{"formula": "α-B", "sg": "R-3m, rhombohedral", "case": "+2.4% biaxial strain in the (0001) plane", "xc": "r²SCAN+D4", "strain energy per atom [meV atom⁻¹]": 13.98, "average in-plane normal stress (+ tensile, − compressive) [GPa]": 12.28}
{"formula": "Hf2ZrCN2", "sg": "P3m1", "xc": "GGA-PBEsol", "near-Fermi-level density of states (DOS, window half-width ≈ 0.2 eV) [states/eV per atom]": 0.272, "G_Hill [GPa]": 181.3, "Young's modulus (Voigt–Reuss–Hill average) [GPa]": 442.1, "elastic stiffness coefficient c11 [GPa]": 497.5, "elastic stiffness coefficient c12 [GPa]": 134.4, "elastic stiffness coefficient c13 [GPa]": 159.8}
{"formula": "Ca4GaSn", "sg": "P4/mmm, tetragonal", "xc": "GGA-PBEsol", "ρ [g/cm³]": 2.888, "avg. NN distance r_NN [Å]": 3.186, "unit cell dimension a [Å]": 5.172, "unit-cell parameter c [Å]": 7.495, "average nearest-neighbor distance at the 8-coordinate Sn site [Å]": 3.205}
{"formula": "InGaPAs", "sg": "R3m", "xc": "HSE", "formation energy from the elements [eV/atom]": -0.38}
{"formula": "AgAlO2", "sg": "Pna21", "case": "+1.5% uniaxial strain along [001]", "xc": "r²SCAN", "atomic volume [A^3/atom]": 12.8, "observed": "unstrained AgAlO2 (Pna21): volume = 12.73 Å³/atom (diffraction)"}
{"formula": "L12 Fe3Ga", "sg": "Pm-3m, cubic", "case": "+2% biaxial strain in the (001) plane", "xc": "DFT-LDA", "near-Fermi-level density of states (DOS, window half-width ≈ 0.2 eV) [states/eV per atom]": 0.640, "average v_F [10⁵ m/s]": 2.637, "degree of spin polarisation around E_F [%]": -1.53, "maximum spin magnetic moment on a single atom [μB]": 2.306, "strain energy per atom [meV atom⁻¹]": 2.576, "average in-plane normal stress (+ tensile, − compressive) [GPa]": 1.445, "observed": "unstrained Fe3Ga (Fm-3m): ordered moment = 2.18 μB (for Fe, 298 K, site D)"}
{"formula": "ZrTi2TaN4", "sg": "P2/m, monoclinic", "xc": "r²SCAN+rVV10", "near-Fermi-level density of states (DOS, window half-width ≈ 0.2 eV) [states/eV per atom]": 0.412}
{"formula": "Cd4TeSe3", "sg": "Pm-3m", "xc": "PET-OMat-S (machine-learned potential)", "formation energy from the elements [eV/atom]": -0.41}
{"formula": "MgAl2O4 spinel", "sg": "Fd-3m", "case": "-3% uniaxial strain along [111]", "xc": "r²SCAN", "frequency of the lowest Γ-point optical mode (negative values denote imaginary frequencies) [cm⁻¹]": 266.1, "average lattice thermal conductivity at 300 K [W m⁻¹ K⁻¹]": 40.89, "lattice thermal conductivity perpendicular to the c axis at 300 K [W m⁻¹ K⁻¹]": 39.87, "c-axis component of the lattice thermal conductivity tensor at 300 K [W m⁻¹ K⁻¹]": 42.92, "isotopically pure lattice thermal conductivity κ_pure at 300 K, averaged over x, y and z [W m⁻¹ K⁻¹]": 41.41, "observed": "unstrained MgAl2O4 (spinel, Fd-3m): thermal conductivity = 15.1 W/(m K) (ceramic), thermal conductivity = 0.15 W/(cm K), or 15 W/(m K) (single crystal, 298 K)"}
{"formula": "YInCu", "sg": "I4mm, tetragonal", "xc": "r²SCAN", "phonon-limited in-plane resistivity ρ_ab at 300 K [micro-ohm cm]": 22.13, "ρ_c (phonon-limited, 300 K) [micro-ohm cm]": 31.86, "λ": 0.530, "average distance an electron travels between collisions at 300 K [nm]": 5.751}
{"formula": "CdGa2O4", "sg": "P-42m, tetragonal", "case": "+1.2% biaxial strain in the (001) plane", "xc": "r²SCAN+D4", "remark": "without LO-TO splitting", "maximum zone-center phonon frequency (no LO-TO splitting) [cm⁻¹]": 685}
{"formula": "SnPbTi2O6", "sg": "I4mm", "xc": "mBJ", "m_h* (harmonic average over directions) [m₀]": 0.797}
{"formula": "Cd4SnTe5", "sg": "I4/mmm", "xc": "HSE", "atomic volume [A^3/atom]": 28.7}
{"formula": "MgY3C", "sg": "Pm-3m", "case": "on the lattice of MgY3O", "xc": "SCAN+rVV10", "near-Fermi-level density of states (DOS, window half-width ≈ 0.2 eV) [states/eV per atom]": 1.238}
{"formula": "YRhSe", "sg": "F-43m", "xc": "LDA+SOC", "calculated band gap [eV]": 0.00}
{"formula": "Ti2V", "sg": "Cmcm, orthorhombic", "xc": "HSE", "frequency of the lowest Γ-point optical mode (negative values denote imaginary frequencies) [cm⁻¹]": 83.48}
{"formula": "Ga2Al5N7", "sg": "R3m", "xc": "r²SCAN", "m_h* (harmonic average over directions) [m₀]": 0.704}
{"formula": "Cr2AlC", "sg": "C2/m, monoclinic", "xc": "rev-vdW-DF2", "magnetic moment per atom [μB per atom]": 0.34}
{"formula": "ordered GaTa0.5Nb0.5O4", "sg": "Cm, monoclinic", "xc": "SevenNet-0+D3(BJ) (machine-learned potential)", "formation energy from the elements [eV/atom]": -2.39}
{"formula": "K2PbHfTe4", "sg": "P2/m, monoclinic", "case": "at 1 GPa", "xc": "HSE", "calculated band gap [eV]": 0.83}
{"formula": "Zr3Nb5Pd2", "sg": "Amm2, orthorhombic", "xc": "PET-MAD-S 1.6 (machine-learned potential)", "G_Hill [GPa]": 23.90, "Young's modulus (Voigt–Reuss–Hill average) [GPa]": 67.12, "largest normal-mode wavenumber at the simulation cell's Brillouin-zone center [cm⁻¹]": 210.6, "Poisson's ratio from the Hill-averaged bulk and shear moduli": 0.405, "longitudinal wave speed c_L in a polycrystal [km/s]": 4.197, "speed of sound (shear waves, polycrystal) [km/s]": 1.681}
{"formula": "Sr4Au4Bi3Sb", "sg": "P-43m", "xc": "GGA-PBEsol", "incompressibility [GPa]": 53}
{"formula": "TiPdSi2", "sg": "Pmn2_1, orthorhombic", "xc": "r²SCAN", "formation energy from the elements [eV/atom]": -0.51}
{"formula": "CaZn2AlGa", "sg": "F222, orthorhombic", "xc": "SOGGA", "near-Fermi-level density of states (DOS, window half-width ≈ 0.4 eV) [states/eV per atom]": 0.341, "ΔE_mix vs. I4/mmm CaZn2Al2 and I4/mmm CaZn2Ga2 [meV atom⁻¹]": -3.258}